Simulation summary

Lu$_2$YPt$_2$ (C2/m, no. 12)
functional: DFT-r2SCAN
E$_f$: -1.1 eV atom⁻¹

Mn$_4$Pd (I4/mmm, no. 139)
functional: DFT-r2SCAN
E$_f$: -0.2 eV atom⁻¹

KPbIO6 (P312)
functional: r2SCAN+rVV10
E$_f$: -0.9 eV atom⁻¹

TlMnO3 (R-3)
functional: r2SCAN+U
E$_f$: -1.4 eV atom⁻¹

Li6ZnGe2 (P3m1)
functional: DFT-r2SCAN
E$_f$: -0.4 eV atom⁻¹

Th6RuSi2 (I4/mcm)
functional: DFT-r2SCAN
E$_f$: -0.5 eV atom⁻¹

CaNiO$_3$ (R$\bar{3}$, no. 148), ISPIN = 1
functional: DFT-r2SCAN
E$_f$: -1.8 eV atom⁻¹

KMnO2 (C2/m, #12)
functional: DFT-PBEsol
E$_f$: -1.6 eV atom⁻¹

BaHfF6 (Fm-3m)
functional: DFT-r2SCAN
E$_f$: -4.1 eV atom⁻¹

MgFe$_3$O$_2$(PO$_4$)$_2$ (P2$_1$/c, no. 14)
functional: r2SCAN+U
E$_f$: -2.3 eV atom⁻¹

Nb$_3$PS$_3$ (P6$_3$/m, no. 176)
functional: DFT-r2SCAN
E$_f$: -1.2 eV atom⁻¹

KH$_4$F$_5$ (I4$_1$/a, no. 88)
functional: r2SCAN+rVV10
E$_f$: -2.0 eV atom⁻¹

Bi$_2$WO$_6$ (Aea2, no. 41)
functional: DFT-r2SCAN
E$_f$: -1.8 eV atom⁻¹
expt.: Bi2WO6 (Pca21): formation enthalpy -1441 kJ/mol, or -1.659 eV/atom (oxide-melt solution calorimetry)

NiMn2Cr2O8 (Imm2)
functional: DFT-r2SCAN
E$_f$: -2.0 eV atom⁻¹

Rb$_3$Mn$_2$F$_7$ (I4/mmm, no. 139)
functional: r2SCAN+U+rVV10
E$_f$: -3.0 eV atom⁻¹

La$_2$Bi (I4/mmm, no. 139)
functional: r2SCAN+rVV10
E$_f$: -0.9 eV atom⁻¹

RaMn$_2$Bi$_2$ (I4/mmm, no. 139)
functional: r2SCAN+rVV10
E$_f$: -0.5 eV atom⁻¹

Rb$_2$Te (P6$_3$/mmc, no. 194)
functional: r2SCAN+rVV10
E$_f$: -1.2 eV atom⁻¹

NaCuO (I4/mmm, no. 139)
functional: DFT-PBE
E$_f$: -1.0 eV atom⁻¹

NiS$_3$ (P1, no. 1)
functional: DFT-PBE
E$_f$: -0.2 eV atom⁻¹

Ti$_3$V$_2$Sn$_3$ (P6$_3$/mcm, no. 193)
functional: DFT-r2SCAN
E$_f$: -0.3 eV atom⁻¹

Ni3Fe3Se5S3 (Cm)
functional: DFT-r2SCAN
E$_f$: -0.4 eV atom⁻¹

Cs$_2$NaLuH$_6$ (Fm$\bar{3}$m, no. 225)
functional: DFT-PBE
E$_f$: -0.3 eV atom⁻¹

Na$_2$LiCuS$_2$ (P$\bar{4}$2m, no. 111)
functional: r2SCAN+rVV10
E$_f$: -1.0 eV atom⁻¹

FeIn$_2$O$_4$(OH) (P3m1, no. 156)
functional: DFT-r2SCAN
E$_f$: -1.7 eV atom⁻¹

CsAu (Cmcm)
functional: HSEsol
E$_f$: -0.2 eV atom⁻¹

HgMnBr$_4$ (R$\bar{3}$m, no. 166)
functional: r2SCAN+rVV10
E$_f$: -0.9 eV atom⁻¹

Cs$_3$Rb$_4$K$_2$As$_3$ (P$\bar{3}$m1, no. 164)
functional: r2SCAN+rVV10
E$_f$: -0.5 eV atom⁻¹

CsTlTiO$_3$ (Cmcm, no. 63)
functional: DFT-r2SCAN
E$_f$: -2.3 eV atom⁻¹

As$_4$O$_4$F$_{12}$ (C222, no. 21)
functional: r2SCAN+D4
E$_f$: -2.0 eV atom⁻¹

CrOF$_3$ (Cm, no. 8)
functional: r2SCAN+U
E$_f$: -2.1 eV atom⁻¹

KTeO$_2$F (Cm, no. 8)
functional: DFT-r2SCAN
E$_f$: -1.7 eV atom⁻¹